{"formula": "monoclinic Hg2Mg2SSe3", "sg": "Cm", "xc": "GGA-PBEsol", "atomic volume [Å^3/atom]": 26.7}
{"formula": "Ti3RhCo5Ir3", "sg": "P2/m", "xc": "DFT-LDA", "theoretical VBM–CBM gap [eV]": 0.00}
{"formula": "Nb5Se4", "sg": "I4/m", "case": "Ce substituting for Nb (12-fold site), 1 in 15", "xc": "r2SCAN meta-GGA", "ΔE_sub [eV]": 1.06}
{"formula": "monoclinic PdNb2S6", "sg": "C2/m", "case": "P replacing S (P_S) (site 1 of 3), on 1 of 18 sublattice sites", "xc": "DFT-LDA", "near-Fermi-level density of states (DOS, window half-width ≈ 0.4 eV) [states/eV per atom]": 0.227}
{"formula": "orthorhombic NaAuO2", "sg": "Cmcm", "xc": "HISS", "theoretical VBM–CBM gap [eV]": 3.85}
{"formula": "monoclinic HfTi2GeO8", "sg": "Cm", "case": "In replacing Ti (In_Ti) (5-fold site), on 1 of 6 sublattice sites", "xc": "DD-r2SCANH", "theoretical max. energy gap near EF [eV]": 4.060, "theoretical gap between the highest occupied and lowest unoccupied levels [eV]": 4.060, "net μ_spin per cell [μB]": 1, "highest spin moment of any atom [μB]": 0.879}
{"formula": "rhombohedral Sc8PTe3S3", "sg": "R-3m", "case": "neutral N in an interstitial position (N_i), 30-atom host supercell, chemical potentials taken from the elemental phases", "xc": "GGA-PBEsol", "defect formation energy [eV]": -1.71}
{"formula": "monoclinic ordered Hf2.5Zr1.5N", "sg": "C2/c", "case": "neutral Hf vacancy defect (Vac_Hf) (12-fold site), supercell of 40 atoms", "xc": "mBEEF", "near-Fermi-level density of states (DOS, window half-width ≈ 0.4 eV) [states/eV per atom]": 0.862}
{"formula": "MgIn7", "sg": "Fm-3m", "case": "neutral In vacancy (next to 10 In and 2 Mg), 32-atom cell, Mg-rich", "xc": "GGA-PBEsol", "remark": "doubtful", "defect formation energy [eV]": 0.27}
{"formula": "La2IrAu3Ga4", "sg": "P-4m2", "case": "neutral Au vacancy (5-fold site), 30-atom cell, from the pure elements", "xc": "HSE06 hybrid DFT", "remark": "doubtful: it includes the strain energy of another functional's geometry", "defect formation energy [eV]": 1.84}
{"formula": "Ni15SiAl16", "sg": "Fm-3m", "xc": "HSE06 hybrid DFT", "near-Fermi-level density of states (DOS, window half-width ≈ 0.4 eV) [states/eV per atom]": 0.262}
{"formula": "scheelite-type YVO4", "case": "Fe replacing vanadium (Fe_V), on 1 of 4 sublattice sites", "xc": "GGA-PBEsol", "remark": "doubtful", "theoretical max. energy gap near EF [eV]": 0.476, "experimental value": "undoped YVO4 (zircon, I41/amd): band gap 3.8 eV (single crystal, optical absorption and reflectance)"}
{"formula": "BaAg2SiSe2Te2", "sg": "C2", "case": "(100) surface, 7.3 Å film", "xc": "HSE06 hybrid DFT", "IP [eV]": 5.82}
{"formula": "orthorhombic La4PtPd3", "sg": "Pmm2", "xc": "GGA-PBEsol", "bulk modulus B [GPa]": 79}
{"formula": "cubic ScWF6", "sg": "Fm-3m", "case": "neutral W vacancy defect (Vac_W), supercell of 32 atoms", "xc": "r2SCAN meta-GGA", "near-Fermi-level density of states (DOS, window half-width ≈ 0.4 eV) [states/eV per atom]": 0.623}
{"formula": "BaPdS2", "case": "(110)-cut slab, ca. 11 Å thick", "xc": "GGA-PBEsol", "unit cell dimension a [Å]": 5.589, "lattice parameter b [Å]": 6.287, "nearest-neighbor distance averaged over all atoms [Å]": 2.521, "separation of the outermost nuclei along the surface normal [Å]": 9.408}
{"formula": "vacancy-ordered double perovskite Rb2TiBr6", "xc": "GGA-PBEsol", "Hill shear modulus [GPa]": 6.81, "Hill-averaged Young's modulus [GPa]": 17.50, "elastic stiffness coefficient c11 [GPa]": 19.41, "elastic stiffness coefficient c12 [GPa]": 10.55, "elastic stiffness coefficient c44 [GPa]": 9.10, "Hill-averaged Poisson ratio": 0.284}
{"formula": "Ba2CdBi2", "sg": "Cmc21", "case": "neutral Ba vacancy (7-fold site), 30-atom cell, from the pure elements", "xc": "r2SCAN meta-GGA", "defect formation energy [eV]": 4.04}
{"formula": "rhombohedral Cs3RhF6", "sg": "R-3", "case": "neutral F vacancy defect (Vac_F), 30-atom host supercell, chemical potentials taken from the elemental phases", "xc": "HSE06 hybrid DFT", "remark": "doubtful: it includes the strain energy of another functional's geometry", "defect formation energy [eV]": 4.14}
{"formula": "tetragonal LaAl3Si", "sg": "I4mm", "case": "Ge replacing Al (Ge_Al) (5-fold site), on 1 of 15 sublattice sites", "xc": "r2SCAN meta-GGA", "near-Fermi-level density of states (DOS, window half-width ≈ 0.4 eV) [states/eV per atom]": 0.415}
{"formula": "monoclinic La3Co2Ga3", "sg": "C2/m", "case": "(010) slab, film thickness 10.9 Å", "xc": "r2SCAN meta-GGA", "vacuum work function [eV]": 3.34}
{"formula": "W2S3Te", "sg": "C2/m", "xc": "r2SCAN+SOC", "electron effective mass m* [mₑ]": 0.56}
{"formula": "orthorhombic LaIrAuAl5", "sg": "Imm2", "xc": "BLYP", "remark": "doubtful: it includes the strain energy of another functional's geometry", "E_f [eV atom⁻¹]": -0.71}
{"formula": "monoclinic Ba2GeBi2", "sg": "C2/m", "xc": "GGA-PBEsol", "remark": "without LO-TO splitting", "highest optical phonon frequency at Γ [cm-1]": 171}